Simulation summary

## BaNiP2O7 [P-1], at 300 K
r2SCAN+U results
phononic part of the thermal conductivity: 2.4 W/mK
lattice thermal conductivity κ_l in the absence of isotopic disorder: 2.4 W/mK
κ_L at 100 nm grain size: 1.8 W/mK
lattice heat diffusivity: 1.1 mm²/s
constant-volume volumetric heat capacity ρc_v: 2.14 MJ/(m³ K)
mode-heat-capacity-weighted average anharmonic linewidth as a percentage of frequency: 2.0

## orthorhombic K2CuNbSe4 [Fddd]
r2SCAN+rVV10 results
phonon free energy at 50 K: 24 meV/atom
phonon free energy at 100 K: 17 meV/atom
phonon free energy at 200 K: -9 meV/atom
phonon free energy at 298 K: -46 meV/atom
phonon free energy at 600 K: -205 meV/atom
phonon free energy at 1000 K: -474 meV/atom

## orthorhombic indium orthotantalate (InTaO4) [Pnc2]
r2SCAN results
remark: without LO-TO splitting
maximum zone-center phonon frequency (no LO-TO splitting): 849 cm^-1
measured: InTaO4 (P2/c): highest zone-centre phonon 829 cm⁻¹ (powder, Raman scattering)

## Ag2SeF6 [C2/m]
r2SCAN results
remark: has imaginary modes
electronic contribution to the dielectric constant: 3.31
refr. index: 1.82
double refraction: 0.068
reflectance in the transparent region below the gap: 0.084
electronic polarizability: 13.6 Å³ per formula unit
highest polar longitudinal optical phonon frequency: 496 cm^-1